Calculated properties

formula	space group	system	theory	result	experiment
IrCo2Ta	#123	-	r2SCAN with spin-orbit coupling in second variation	μ_orb of the most magnetic atom (r2SCAN) 0.035 μB	-
PbBa2I6	#189	-	HSE06+D3	magnetic moment 0.00 μB/atom	-
Pb2CoTaO6	Fm-3m	-	r2SCAN meta-GGA	D_calc 10.41 g/cm3; cohesive energy Ec 5.42 eV atom⁻¹	-
ZnGaAsTe	Pmm2	-	r2SCAN+rVV10	D_calc 5.57 g/cm3; signed distance to the hull of all other phases (positive above) 34 meV/atom; cohesive energy Ec 3.02 eV atom⁻¹	-
Fe2Mn2NiSe5	#5	-	r2SCAN meta-GGA	magnetic moment 0.00 μB/atom	-
trivanadium tetrasulfide (V3S4)	#12	spin-paired calculation	r2SCAN meta-GGA	cell volume per atom 15.1 Å^3/atom	V3S4 (C2/m): volume = 15.62 Å³/atom (diffraction)
Cd2Pt3O8	C2/m	-	r2SCAN meta-GGA	incompressibility 140 GPa	-
Ni2HfTe2	P21/m	-	r2SCAN meta-GGA	magnetic moment 0.00 μB/atom	-
Al4Co2Cs3F21	#63	-	r2SCAN+rVV10	D_calc 4.06 g/cm3; signed distance to the hull of all other phases (positive above) 33 meV/atom; cohesive energy Ec 4.83 eV atom⁻¹	-
barium rhodate (BaRhO3)	#194	-	DFT (PBE)	cell volume per atom 14.7 Å^3/atom	-
FeCuBr4	#112	-	r2SCAN meta-GGA	D_calc 4.16 g/cm3; signed distance to the hull of all other phases (positive above) -31 meV/atom; cohesive energy Ec 2.95 eV atom⁻¹	-
CuRbSe	#194	-	HSE06 hybrid DFT	magnetic moment 0.00 μB/atom	-
AgPS3	#12	-	HSEsol	cell volume per atom 21.5 Å^3/atom	volume = 21.13 Å³/atom (diffraction)
Bi2Mg2Ba	#164	-	DFT (PBE)	cell volume per atom 34.9 Å^3/atom	volume = 33.63 Å³/atom (diffraction)
CuY2O4	#64	-	r2SCAN+rVV10	D_calc 5.86 g/cm3; signed distance to the hull of all other phases (positive above) 4 meV/atom; cohesive energy Ec 6.48 eV atom⁻¹	-
Zn2CuBS4	#121	-	HSEsol	computed min. direct gap 3.29 eV; D_calc 4.20 g/cm3; signed distance to the hull of all other phases (positive above) 20 meV/atom	-